Compound & Symmetry & System & experimental value & Method & Result \\
\hline
ScPt2Al & Fm-3m & - & - & PET-OMAD-S (machine-learned potential) & ΔH_f -1.11 eV/atom \\
monoclinic Sc₄AsSb₂Bi & P2/m & at a pressure of 0.5 GPa & - & r²SCAN & density of states within about 0.2 eV of the Fermi energy 0.142 states/eV per atom \\
SrZnF4 & Cmcm & - & - & HSE & calculated minimum direct band gap 6.467 eV \\
CF4 & Cmc21 & at 3 GPa & CF4 (C2/c) at ambient pressure: volume = 13.28 Å³/atom (diffraction) & rev-vdW-DF2 & volume per atom 10.7 Å^3/atom \\